Ga2TeSe in Cm, +4.5% shear strain between [100] and [010] by DFT (LDA) → calculated E_g 0.00 eV [expt.: GaTe0.5Se0.5 (alloy, monoclinic, C2/m): band gap = 1.8 eV (nanostructure, photoluminescence)]
SnSi6C7 in R3m, +1% biaxial strain in the (0001) plane by DFT-r2SCAN → harmonic average of the effective mass of holes over crystal directions 0.611 m0, elastic strain energy 3.635 meV atom⁻¹, mean in-plane normal stress in the tension-positive convention 5.264 GPa